DFT results

Task: estimate the r²SCAN result for YTc₂ (C2/c).
Answer: incompressibility 157 GPa

Q: What does HSE06 give for Ag3SbO4 (Pmn21)?
A: The theoretical minimum direct band gap is 1.01 eV, the D_calc is 6.22 g/cm^3 and the energy above the lowest-energy combination of other phases is 134 meV atom⁻¹.

Task: estimate the r²SCAN result for PaRuGe (P2₁/m).
Answer: net magnetization 0.00 Bohr magnetons per atom

Task: estimate the a learned potential, on a structure that the potential relaxed and DFT didn't result for Na₃LaTa₄O₁₂ (Im-3).
Answer: MLIP-relaxed volume (no DFT relaxation) 12.04 Å3/atom, MLIP formation energy (MLIP-relaxed structure, no DFT relaxation) -2.993 eV atom⁻¹ and MLP-predicted formation energy with respect to competing phases for a structure relaxed by the MLP only, without DFT 25 meV atom⁻¹

Q: What does r²SCAN give for Cs2ICl5 (P21/m)?
A: The net magnetization is 0.00 Bohr magnetons per atom.

Q: What does HSE06 give for NbTeI (R3m)?
A: The theoretical bandgap is 1.03 eV.

Q: What does r²SCAN give for SmNiBN (P4/nmm)?
A: The D_calc is 8.12 g/cm^3, the energy above the lowest-energy combination of other phases is -22 meV atom⁻¹ and the D(E_F) is 0.38 per eV per atom.

Q: What does r2SCAN+rVV10 give for K₅Ba₂Te₃ (R3m)?
A: The average volume per atom is 56.6 Å3/atom.

Task: estimate the r2SCAN, of the electrons alone, at long wavelengths result for Rb₂HfO₃ (Cmc2₁).
Answer: n 1.617 and birefringence 0.008

Task: estimate the r²SCAN result for Ni₆Si₂B (20-21) (P-62m) (no spin).
Answer: surface energy σ 2.21 J m-2

Q: What does a learned potential, harmonic, on a structure that the potential relaxed and DFT didn't give for Co₃SnGe₂ (P6/mmm)?
A: The lowest zone-center optical phonon frequency (MLIP, imaginary shown as negative) is 97 1/cm, the MLIP highest zone-center phonon frequency without the non-analytical correction is 327 1/cm, the minimum phonon frequency over cell-doubling q-points with a machine-learned interatomic potential (negative values denote imaginary frequencies) is 78 1/cm, the wavenumber of the largest imaginary mode from a machine-learned force field (written as negative, 0 if absent) is 0 1/cm, the phonon ω_max (MLIP) is 359 1/cm and the average phonon frequency from a machine-learning interatomic potential is 189 1/cm.

Task: estimate the r²SCAN result for Hf2V2WO12 (Pbcn).
Answer: net magnetization 0.00 Bohr magnetons per atom

Q: What does PBEsol+U, of the electrons alone, at long wavelengths give for inverse trirutile Cr₂WO₆?
A: The birefringence is 0.127 and the n is 2.626.

Q: What does r2SCAN+U give for Pb₂MoO₄ (P2₁/c)?
A: The shear elastic modulus is 14 GPa and the Young's modulus (Y) is 38 GPa.

Q: What does r2SCAN+rVV10 give for VS (Cmcm)?
A: The largest atomic magnetic moment is 2.27 μ_B, the magnetization is 0.00 T and the energy of the lowest non-ferromagnetic order relative to the ferromagnetic state is -308 meV per magnetic atom.

Task: estimate the HSE06 result for Ca₂PtH₂ (I4/mmm).
Answer: net magnetization 0.00 Bohr magnetons per atom

Task: estimate the r2SCAN+rVV10 result for K₂ZnMo₂O₈ (P-4).
Answer: incompressibility 21 GPa

Task: estimate the r²SCAN result for CoBe₄Al (F-43m).
Answer: shear elastic modulus 176 GPa and Young's modulus (Y) 386 GPa

Task: estimate the r2SCAN, Reuss's bound at 300 K result for CrNi (P4/mmm).
Answer: B_R (300 K, r2SCAN) 147.3 GPa

Task: estimate the Boltzmann equation in PET-MAD, on a structure that the potential relaxed and DFT didn't result for AuGa₅Te₈ (P-42m) (temperature: 300).
Answer: off-diagonal share of the lattice thermal conductivity at 300 K in an MLIP-based BTE calculation 20.66 %, fractional four-phonon scattering rate Γ_4/Γ_tot of heat-carrying phonons at 300 K from the Boltzmann transport equation (BTE) using an ML interatomic potential 13.9 %, Λ_50 at 300 K (phonon BTE, MLIP) 6.6 nm, a-axis lattice thermal conductivity at 300 K (BTE, machine-learned potential) 0.78 W/mK, κ_L along b at 300 K (BTE, MLIP) 0.78 W/mK and κ_L along c at 300 K (MLIP-BTE) 0.20 W/mK

Task: estimate the Boltzmann equation in PET-MAD, on a structure that the potential relaxed and DFT didn't result for Li₂HgGeTe₄ (I-42m) (temperature: 300).
Answer: average lattice thermal conductivity at 300 K from the Boltzmann transport equation with a machine-learned potential 2.23 W/mK, κ_L along the highest-κ_L direction (BTE, MLIP, 300 K) 2.43 W/mK, κ_L along the lowest-κ direction at 300 K (MLIP, BTE) 1.82 W/mK, ratio of maximum to minimum directional lattice thermal conductivity at 300 K from the Boltzmann transport equation with a machine learning interatomic potential 1.34, κ_L,avg (300 K, isotopically pure, BTE, MLIP) 2.26 W/mK and mean relative phonon linewidth at 300 K (BTE, machine-learning potential) 2.21 %

Q: What does r2SCAN+U give for monoclinic CuNb₂O₆ (P2₁/c)?
A: The min. optical phonon freq. (Γ point) is 57 1/cm.

Q: What does r²SCAN give for zincblende GeC (F-43m)?
A: The formation energy is 0.37 eV atom⁻¹.

Q: What does a learned potential, harmonic, on a structure that the potential relaxed and DFT didn't give for CaCr2O4 (P21/m)?
A: The lowest zone-center optical phonon frequency (MLIP, imaginary shown as negative) is 147 1/cm, the MLIP highest zone-center phonon frequency without the non-analytical correction is 616 1/cm, the minimum phonon frequency over cell-doubling q-points with a machine-learned interatomic potential (negative values denote imaginary frequencies) is 58 1/cm, the wavenumber of the largest imaginary mode from a machine-learned force field (written as negative, 0 if absent) is 0 1/cm, the phonon ω_max (MLIP) is 690 1/cm and the average phonon frequency from a machine-learning interatomic potential is 396 1/cm.

Q: What does r2SCAN+rVV10 give for Zn₃AsP (Pmm2)?
A: The incompressibility is 75 GPa.

Task: estimate the GGA-PBEsol result for Zr5Ir3B (P63/mcm).
Answer: formation energy -0.68 eV atom⁻¹

Task: estimate the r2SCAN+rVV10 result for MgZr₂N₃ (P-3m1).
Answer: D_calc 5.95 g/cm^3, energy above the lowest-energy combination of other phases 38 meV atom⁻¹, E_coh 6.47 eV atom⁻¹ and D(E_F) 0.18 per eV per atom

Task: estimate the HSE06 result for Os8Ga4Sn3Ge6 (C2/c).
Answer: theoretical minimum direct band gap 0.92 eV

Task: estimate the HSE06 result for Sb2Te2Se (P-3m1).
Answer: theoretical bandgap 0.41 eV
Experiment gives Sb2Te2Se (alloy, R-3m) a band gap of 0.38 eV (4.2 K, infrared transmission).

Task: estimate the r²SCAN result for TaReP₂ (10-11) (P-6m2).
Answer: surface energy σ 1.69 J m-2

Q: What does r²SCAN give for MgSi₄N₆ (P2₁/m)?
A: The shear elastic modulus is 60.2 GPa and the Young's modulus (Y) is 148 GPa.

Q: What does HSE06 give for LiTl₂CrF₆ (Fm-3m)?
A: The theoretical bandgap is 4.61 eV.